Calculated properties

## In4NP3 in P3m1
PBEsol results
lowest zone-center optical phonon frequency (negative if imaginary): 40.63 cm⁻¹

## Li5InO4 in C2/m
PBEsol results
static dielectric constant ε0: 8.2

## GeSb2STe3 in R3m
r2SCAN+rVV10 results
remark: doubtful: the gap is so narrow that the bands may be inverted
CBM effective mass: 0.18 m₀

## YCuNiP2 in I-4m2, on the lattice of CaCuNiP2
HSE12s+SOC results
calculated energy gap: 0.00 eV

## Y2Ir2Cu in Immm, -3% uniaxial strain along [010]
PBEsol results
remark: without LO-TO splitting
highest optical phonon frequency at Γ: 224 cm⁻¹

## Ta2CuAl5 in P4/mmm
PBEsol results
B0: 141 GPa

## L12 TaRh3 in Pm-3m, -1.2% uniaxial strain along [110]
HSE06 results
calculated energy gap: 0.00 eV

## Ni3In2Bi in P6/mmm
PBEsol results
lowest zone-center optical phonon frequency (negative if imaginary): 33.51 cm⁻¹

## SrMoF6 in I4/m, -2% uniaxial strain along [110]
MACE-MPA-0 (machine-learned potential) results
cell volume per atom: 21.5 A^3/atom

## BaSrHfNbO6 in F-43m
PBEsol+DMFT results
calculated energy gap: 0.00 eV

## ZnIn2O4 in Cmcm
r2SCAN+D3(BJ)-ATM results
calculated energy gap: 1.41 eV

## wurtzite ZnTe in P63mc, +0.75% uniaxial strain along [11-20]
PBEsol results
cell volume per atom: 28.0 A^3/atom
experiment: unstrained ZnTe (P63mc): volume = 27.59 Å³/atom (diffraction)

## K2HgGeSe4 in I-42m
AM05 results
formation enthalpy: -0.78 eV per atom

## Na2Li2SnO4 in C2/m, +1.5% uniaxial strain along [100]
LDA results
ΔE vs. the undeformed cell: 0.867 meV/atom
axial stress under uniaxial loading (tensile positive): 1.616 GPa

## GaPSe4 in P-42c, at 1.5 GPa
PET-OMat-S+D3(BJ) (machine-learned potential) results
lowest zone-center optical phonon frequency (negative if imaginary): 58.68 cm⁻¹

## InGaBP3 in P63mc
PET-OMAD-S (machine-learned potential) results
lowest zone-center optical phonon frequency (negative if imaginary): 38.74 cm⁻¹